HISS+SOC gives hexagonal Ti2RuAl3(10-10) surface in P6_3/mmc (4.4 Å film) a calculated Eg of 0.0 eV.
AM05 gives cubic AlVO4 in Fd-3m (remark: doubtful: the cells may differ in a second way, such as a distortion that only some of them made, so their differences needn't come from the stated change) a calculated Eg of 2.8 eV.
HISS predicts that a (10-10) film of PtAg5 (about 13 Å thick ({11-20} on the underlying hexagonal axes)) has a calculated Eg of 0.0 eV.
PBEsol+DMFT gives tetragonal Fe2AlB2(100) surface in P4/mbm (8.3 Å film) a calculated Eg of 0.0 eV. Experimentally, bulk Fe2AlB2 (Cmmm) has a band gap of 0 eV (metallic, no gap).
HSE03 gives the (100) surface of Hf2Nb2CN2 in Imm2 (11.0 Å film) a calculated Eg of 0.0 eV.
HSE06 predicts that monoclinic NbCuTe2 in P2_1/m has a calculated Eg of 0.0 eV.
HISS gives the (110) surface of RuRhCo in I4mm (9.3 Å film) a calculated Eg of 0.0 eV.
SCAN+rVV10 predicts that the (110) surface of Ca3SnSe4 in P4/mmm (11.8 Å film) has a calculated Eg of 1.6 eV.